Calculated properties

double perovskite La2LiO6Ru, +1.5% biaxial strain in the (100) plane / HSE06@PBE (remark: not the ground state) / theoretical bandgap energy 2.2 eV
Si8Ti3W4Zr [Pm], -0.75% uniaxial strain along [100] / DFT (LDA) / theoretical bandgap energy 0.0 eV
SrCaCo2O5 [Pmmm] / DFT-PBEsol / theoretical bandgap energy 0.0 eV
antimony sulfoiodide [Pnma], +4.5% shear strain between [010] and [100] / HSE06@PBE / theoretical bandgap energy 2.1 eV [experiment: unstrained SbSI (Pnma): band gap 1.88 eV]
berlinite AlPO4 [P3221], at 15 GPa / DFT-HSE06 / theoretical bandgap energy 8.1 eV [experiment: AlPO4 (phase not stated) at ambient pressure: optical gap 8.1 eV]
GaAlN2 [P3m1], -1.5% biaxial strain in the (0001) plane / r²SCAN+D4 / theoretical bandgap energy 3.4 eV
GeS, sheet / WC / theoretical bandgap energy 1.3 eV
Br2MnS2Ti [Pmm2] / DFT (LDA) / theoretical bandgap energy 0.0 eV
C4Si3Sn [P-43m], -1% biaxial strain in the (111) plane / PBE0@PBE / theoretical bandgap energy 3.1 eV
CdClS2Sc [P2/m] / DFT-PBE / theoretical bandgap energy 1.1 eV
AgO6Ti2Y [I-42m], on the lattice of ScAgTi2O6 / DFT-r2SCAN / theoretical bandgap energy 1.8 eV
CSi6Sn [P-42m], +1.5% uniaxial strain along [001] / B3LYP (remark: doubtful: the k-points may have missed a band edge, or a crossing of bands) / theoretical bandgap energy 0.8 eV